{"formula": "3C-SiC", "sg": "F-43m", "case": "-2% uniaxial strain along [001]", "xc": "PBEsol", "volume [Å³/atom]": 10, "experiment": "unstrained SiC (F-43m): volume 10.35 Å³/atom (diffraction)"}
{"formula": "hcp rhenium", "sg": "P6_3/mmc", "case": "pressure: 4 GPa", "xc": "LAK", "volume [Å³/atom]": 15, "experiment": "Re (P63/mmc) at ambient pressure: volume 14.71 Å³/atom (diffraction)"}
{"formula": "InGaN2", "sg": "R3m", "case": "ε_[0001] = +1%, uniaxial", "xc": "PBE+D3", "volume [Å³/atom]": 14}
{"formula": "BN", "sg": "Fm-3m", "xc": "r2SCAN+D3(BJ)", "volume [Å³/atom]": 5, "experiment": "BN (F-43m): volume 5.91 Å³/atom (diffraction)"}